Computed values

orthorhombic VTiSi<sub>2</sub> (Pmmm) by PET-OMat-S (machine-learned potential) (remark: without LO-TO splitting) -> ω<sub>max</sub>(Γ) 424 1/cm
CdCo3O4 (Pm) by CHGNet 0.3.0 (machine-learned potential) (remark: not the ground state) -> bulk modulus B 91 GPa
orthorhombic Ga<sub>5</sub>AlP<sub>3</sub>As<sub>3</sub> (Pmm2) by PBEsol -> bulk modulus B 77 GPa
orthorhombic Pb<sub>4</sub>Zr<sub>2</sub>Sb<sub>2</sub>O<sub>13</sub> (Imm2) by PBE (remark: doubtful) -> orientationally averaged effective hole mass (harmonic average) 0.949 m_e
KTlCl2 (P-3m1), on the lattice of KTlBr2 by PBEsol -> lowest zone-centre optic mode frequency (negative when imaginary) 17.43 1/cm
AlB2-type ThAl<sub>2</sub>, +1.2% axial strain in the [0001] direction by r²SCAN -> V/N 23.6 A^3/atom [measured: unstrained ThAl2 (P6/mmm): volume = 23.13 Å³/atom (diffraction)]
YVAl6 (Cmcm), Amm2 order with 100% unlike pairs by PBEsol -> V/N 16.6 A^3/atom
HgMgSeTe (R3m) by MACE-MPA-0 (machine-learned potential) -> elastic tensor component C<sub>44</sub> 10.64 GPa, ν<sub>H</sub> 0.336, longitudinal wave speed c<sub>L</sub> in a polycrystal 3.164 km s⁻¹, transverse elastic wave velocity in the polycrystal 1.574 km s⁻¹, Debye temperature Θ<sub>D</sub> from the average sound velocity 165.2 K
hexagonal MoReS<sub>2</sub>Te<sub>2</sub> (P-6m2) by r²SCAN+D3(BJ) -> V/N 21.6 A^3/atom
wurtzite CdSe (P6<sub>3</sub>mc) by HSEsol -> computed lowest direct band-gap energy E<sub>dir</sub> 1.511 eV [measured: band gap = 1.7 eV (hexagonal)]
Hf2ZrSnO8 (Pmm2) by PBEsol -> ΔE<sub>f</sub> -3.04 eV per atom
trigonal In<sub>2</sub>Ga<sub>2</sub>Se<sub>3</sub>Te (P3m1) by rev-vdW-DF2 -> V/N 28.8 A^3/atom
cubic TiS2 (Fd-3m) by LDA (VWN) -> computed bandgap energy 0.00 eV [measured: TiS2 (P-3m1): band gap = 0.2 eV (approximate, degenerate semiconductor)]
orthorhombic ScFeSi<sub>3</sub> (Cmmm) by PBE -> V/N 15.5 A^3/atom
trigonal AlBAs<sub>2</sub> (P3m1) by LDA (remark: doubtful: it includes the strain energy of another functional's geometry) -> ΔE<sub>f</sub> 0.22 eV per atom
tetragonal ordered MgS<sub>0.5</sub>Te<sub>0.5</sub> (P4/mmm), external pressure of 4 GPa by r²SCAN -> length of lattice vector a 3.906 Å, lattice parameter c 5.482 Å, ρ<sub>calc</sub> 4.136 g/cc, nearest-neighbor distance averaged over all atoms 2.741 Å, min. Te–1NN distance 2.741 Å, longest Te bond length in the first coordination shell 2.762 Å